Calculated properties

We ran r2SCAN on FrTl2NbS4 in I-42m (remark: without LO-TO splitting) and found that its top optical phonon is 417 cm-1.
We ran HISS on ordered In0.25Ga0.75As in Pmm2 (+0.5% isotropic strain within the (010) plane) (remark: without LO-TO splitting) and found that its top optical phonon is 275 cm-1.
When ScGaIn2S6 in Pm is calculated with r2SCAN (remark: without LO-TO splitting), the top optical phonon is 404 cm-1.
We ran PET-OMat-S (machine-learned potential) on RbLiCl2 in P4/nmm (remark: without LO-TO splitting) and found that its top optical phonon is 372 cm-1.
When Te2SeSO8 in Cm is calculated with PBEsol (remark: without LO-TO splitting), the top optical phonon is 944 cm-1.
We ran PBEsol on CaCo2Ge2 in I4/mmm (remark: without LO-TO splitting) and found that its top optical phonon is 308 cm-1.
We ran HSE06 on Mo2GaC MAX phase in P63/mmc (remark: without LO-TO splitting) and found that its top optical phonon is 645 cm-1.
When K2NiF4-type Ca2SiO4 is calculated with PBE0 (remark: without LO-TO splitting), the top optical phonon is 741 cm-1.
We ran r2SCAN+rVV10 on Ni2Te in Cmcm (+1% biaxial strain in the (010) plane) (remark: without LO-TO splitting) and found that its top optical phonon is 276 cm-1.
We ran LDA on SnSb2Te4 in R-3m (uniaxial strain ∥ [1-100]: -1.5%) (remark: without LO-TO splitting) and found that its top optical phonon is 167 cm-1. Experimentally, unstrained SnSb2Te4 (R-3m) has a highest zone-centre phonon of 160.9 cm⁻¹ (Raman scattering).
We ran r2SCAN on alpha-CuInSe2 (+2.4% isotropic strain within the (110) plane) (remark: without LO-TO splitting) and found that its top optical phonon is 203 cm-1. In the lab, unstrained CuInSe2 (I-42d) shows a highest zone-centre phonon of 212 cm⁻¹ (unpolarised far-infrared reflectivity).
When AgAl4 in R-3m (+2% uniaxial deformation along [11-20], cell otherwise fixed) is calculated with r2SCAN (remark: without LO-TO splitting), the top optical phonon is 334 cm-1.
When B33 NiTi in Cmcm (-0.5% biaxial strain in the (001) plane) is calculated with PBEsol (remark: without LO-TO splitting), the top optical phonon is 256 cm-1.
We ran HSE06 on ScPd2Ag in P4/mmm (remark: without LO-TO splitting) and found that its top optical phonon is 206 cm-1.
When Ba2Cd3AgGe4 in C222 is calculated with PBEsol (remark: without LO-TO splitting), the top optical phonon is 214 cm-1.
When Ba3Sr3P3ICl2 in Cm ((001) plane strained biaxially by -3.6%, remaining dimensions unchanged) is calculated with HSE06 (remark: without LO-TO splitting), the top optical phonon is 269 cm-1.